Simulation summary

GGA-PBEsol gives Ru₃Ga (Fm3̄m) a unit-cell parameter a of 6.024 Å, a theoretical density of 11.33 g/cm3 and a ⟨dNN⟩ of 2.609 Å.
GGA-PBE gives WVO₄ (P2/m) a unit-cell parameter a of 4.758 Å, a cell parameter along the b axis of 2.856 Å, a c lattice constant of 4.770 Å, a theoretical density of 7.659 g/cm3, a ⟨dNN⟩ of 1.967 Å and a conventional unit cell angle β of 91.86 deg.
r²SCAN gives ThCr₂B₆ (Immm) a unit-cell parameter a of 3.106 Å, a cell parameter along the b axis of 6.554 Å, a c lattice constant of 8.341 Å, a theoretical density of 7.841 g/cm3, a ⟨dNN⟩ of 1.956 Å and a shortest Th nearest-neighbour distance of 2.821 Å. In the lab, it shows a = 3.158, b = 6.591, c = 8.364 Å (diffraction, on the paper's own axes).
GGA-PBEsol predicts that TiMo₃C₄ (C2/m) (under biaxial strain of +0.5% in the (001) plane) has a unit-cell parameter a of 10.23 Å, a cell parameter along the b axis of 3.049 Å, a c lattice constant of 5.268 Å, a theoretical density of 7.883 g/cm3, a ⟨dNN⟩ of 2.139 Å and a shortest Mo nearest-neighbour distance of 2.122 Å.
GGA-PBE predicts that HfTi3O8 (P2/m) has a unit-cell parameter a of 4.696 Å, a cell parameter along the b axis of 3.051 Å, a c lattice constant of 9.401 Å, a theoretical density of 5.548 g/cm3, a ⟨dNN⟩ of 1.992 Å and a conventional unit cell angle β of 90.11 deg.
GGA-PBE predicts that Lu₃Ni₆Si₂ (Im3̄m) has a unit-cell parameter a of 8.653 Å. Experimentally, Lu3Ni6Si2 (Im-3m) has a = 8.659 Å.
r²SCAN gives Cu₂CdSnO₄ (C2/m) (under biaxial strain of -1.5% in the (001) plane) a unit-cell parameter a of 11.62 Å, a cell parameter along the b axis of 3.210 Å, a c lattice constant of 5.982 Å, a theoretical density of 6.352 g/cm3, a ⟨dNN⟩ of 1.907 Å and a shortest Sn nearest-neighbour distance of 2.040 Å.
rVV10 gives AlB2As3 (P3m1) (+1.6% biaxial strain in the (0001) plane) a unit-cell parameter a of 3.464 Å, a c lattice constant of 21.18 Å, a theoretical density of 4.126 g/cm3, a ⟨dNN⟩ of 2.235 Å, a shortest Al nearest-neighbour distance of 2.545 Å and a largest Al–ligand distance in the first coordination shell of 2.694 Å.
PBE+D3(BJ) gives ordered SnS₀.₅Se₁.₅ (P3m1) a unit-cell parameter a of 3.798 Å, a c lattice constant of 11.91 Å, a theoretical density of 5.651 g/cm3, a ⟨dNN⟩ of 2.687 Å, a shortest S nearest-neighbour distance of 2.627 Å and a largest S–ligand distance in the first coordination shell of 2.627 Å.
GGA-PBEsol gives E-phase TiNiSi a unit-cell parameter a of 6.091 Å, a cell parameter along the b axis of 3.627 Å, a c lattice constant of 6.951 Å, a theoretical density of 5.825 g/cm3, a ⟨dNN⟩ of 2.375 Å and a shortest Ni nearest-neighbour distance of 2.283 Å. In the lab, it shows a = 6.139 Å (powder, Guinier X-ray diffraction, on the paper's own axes).
GGA-PBEsol gives InGa₂PAs₂ (Imm2) (under biaxial strain of -2% in the (001) plane) a unit-cell parameter a of 3.956 Å, a cell parameter along the b axis of 3.972 Å, a c lattice constant of 17.58 Å, a theoretical density of 5.229 g/cm3, a ⟨dNN⟩ of 2.430 Å and a shortest Ga nearest-neighbour distance of 2.374 Å.
GGA-PBE predicts that Ti2VCo3Si3 (Amm2) has a unit-cell parameter a of 3.649 Å, a cell parameter along the b axis of 10.28 Å and a c lattice constant of 6.086 Å.